Computed values

## cesium vanadium trioxide (Pbcm)
AM05 results
remark: it relaxed far from the starting structure
V/N: 22.7 Å^3/atom
measured: volume 19.11 Å³/atom (diffraction)

## defect chalcopyrite CdGa2S4 (I-4)
RPBE results
V/N: 24.8 Å^3/atom
measured: volume 22.37 Å³/atom (diffraction)